Computed values

Within r2SCAN meta-GGA, Na2CuBi (Cmcm) is found to have an effective mass of electrons of 0.39 mₑ.
FrPtCl6 (R-3m) was studied in PET-MAD-S 1.6 (machine-learned potential), where its K0 equals 20 GPa.
LiSrCuF6 (P312) ([1-100] axis strained uniaxially by +1.5%) was studied in SevenNet-0 (machine-learned potential), where its ΔE vs. the undeformed cell equals 0.336 meV atom⁻¹ and its uniaxial normal stress (compression negative) equals 0.505 GPa.
Cd4Zn4S7Se (P3m1) was studied in r²SCAN+SOC, where its reciprocal of the direction-averaged inverse hole effective mass equals 0.444 mₑ.
Within optB88-vdW, Ca2GaSi (Amm2) is found to have a ΔHf of -0.60 eV/atom.
Within MS-B86bl, SiGe (P-6m2) is found to have a calculated direct band gap of 1.037 eV.
Within r2SCAN meta-GGA, Nb3CrC4 (Pm-3m) is found to have a ΔHf of -0.49 eV/atom.
Within PET-OMAD-S (machine-learned potential), BaPb2N2 (P-3m1) (lattice fixed to that of BaCd2N2) (remark: without LO-TO splitting) is found to have a highest Γ-point phonon frequency of 430 1/cm.
Within TM, Rb2TlInO4 (P2/m) ((010) in-plane biaxial strain of +2%, no out-of-plane cell relaxation) is found to have a ΔE vs. the undeformed cell of 7.098 meV atom⁻¹ and an average of the two in-plane principal stresses (tension taken as positive) of 3.633 GPa.
TiPt2S2Se4 (P3m1) (ε_biax = -1.5% in the (0001) plane) was studied in GFN1-xTB (tight binding) (remark: doubtful: it relaxed to a cell whose proportions differ from the given one's by over 8%), where its electronic DOS in a window of about ±0.2 eV centered on the Fermi energy equals 1.154 states/eV per atom, its ΔE vs. the undeformed cell equals 2.526 meV atom⁻¹ and its average of the two in-plane principal stresses (tension taken as positive) equals -1.342 GPa.
In4Ga2P3As3 (P3m1) (at 4 gigapascals) was studied in DFT (PBEsol), where its lowest zone-centre optic mode frequency (negative when imaginary) equals 27.61 1/cm.
Within DFT (PBEsol), SrZn2Ga (R-3m) is found to have a crystallographic density Dx of 5.418 g/cm³, a mean distance to the closest neighbouring atom of 2.741 Å, a unit cell dimension a of 4.311 Å, a unit-cell parameter c of 16.46 Å and a mean Zn-site bond distance (CN = 6) of 2.669 Å.
Ag7Sn (Fm-3m) was studied in GAM (remark: without LO-TO splitting), where its highest Γ-point phonon frequency equals 163 1/cm.
Experiment gives SiC (P63mc) a volume of 10.34 Å³/atom (diffraction). Within DFT (PBEsol), wurtzite silicon carbide is found to have a mean atomic volume of 10.3 Å³/atom.
SnSiGe5C (Cm) was studied in HISS, where its calculated E_gap equals 0.00 eV.
Within MACE-MPA-0 (machine-learned potential), TiGe3Te8 (P2) is found to have a Debye temperature (elastic) of 138.4 K.
Within DFT (PBEsol), Y2SSe2 (Immm) (ε_biax = +3% in the (100) plane) is found to have a ΔE vs. the undeformed cell of 16.64 meV atom⁻¹ and an average of the two in-plane principal stresses (tension taken as positive) of 3.177 GPa.
Within rVV10, GeSiC3 (R-3m) is found to have a lowest zone-centre optic mode frequency (negative when imaginary) of 109.2 1/cm.
Within Stillinger-Weber (force field), tiemannite (mercuric selenide) ((111) in-plane biaxial strain of -3%, no out-of-plane cell relaxation) is found to have a ΔE vs. the undeformed cell of 19.63 meV atom⁻¹ and an average of the two in-plane principal stresses (tension taken as positive) of -3.932 GPa.
Within SevenNet-0 (machine-learned potential), Mg2PtAl (P63/mmc) is found to have a lowest zone-centre optic mode frequency (negative when imaginary) of 62.87 1/cm.
Within r2SCAN meta-GGA, TiNbZn (Imm2) is found to have a λ of 0.377 and an electron mean free path λ (300 K) of 5.157 nm.
Ta3Ru2In3 (P-62m) was studied in WC, where its mean atomic volume equals 18.0 Å³/atom.
Within DFT (PBEsol), AgAlSnS4 (I-4) is found to have a C33 of 49.67 GPa, a C44 of 25.56 GPa, a Hill-averaged Poisson ratio of 0.287, an aggregate compressional wave velocity VP of 3.827 km s⁻¹, a transverse elastic wave velocity in the polycrystal of 2.090 km s⁻¹ and a Debye temperature (elastic) of 243.4 K.
Within HSE06 hybrid DFT, MgScTiCSn (Pmmm) ([010] axis strained uniaxially by +1.5%) is found to have an electronic DOS in a window of about ±0.2 eV centered on the Fermi energy of 0.392 states/eV per atom, a ΔE vs. the undeformed cell of 2.088 meV atom⁻¹ and a uniaxial normal stress (compression negative) of 2.651 GPa.
Cu3Rh2Pt (P3m1) was studied in DFT-LDA, where its electronic DOS in a window of about ±0.2 eV centered on the Fermi energy equals 1.146 states/eV per atom.
Within r2SCAN meta-GGA, ordered Mg0.5Hg0.5S (R3m) is found to have a reciprocal of the direction-averaged inverse hole effective mass of 0.353 mₑ.
Within DFT (PBEsol), HfTi2GeO8 (Cmmm) (remark: without LO-TO splitting) is found to have a highest Γ-point phonon frequency of 805 1/cm.
Within MS1, RuPtO4 (Cmmm) is found to have an electronic DOS in a window of about ±0.2 eV centered on the Fermi energy of 0.552 states/eV per atom.
Within r²SCAN+D3(BJ)-ATM, Ag2TeI4 (I4/m) (ε_biax = -1.6% in the (100) plane) is found to have a ΔE vs. the undeformed cell of 1.950 meV atom⁻¹ and an average of the two in-plane principal stresses (tension taken as positive) of -0.549 GPa.
Within DFT (PBEsol), Zn2Cd3In2S8 (F222) is found to have an effective mass of electrons of 0.15 mₑ.
B19 MoRh was studied in DFT (PBEsol), where its lowest zone-centre optic mode frequency (negative when imaginary) equals 82.29 1/cm.
hexagonal GOS (P-3m1) was studied in DFT (PBEsol) (remark: without LO-TO splitting), where its highest Γ-point phonon frequency equals 434 1/cm.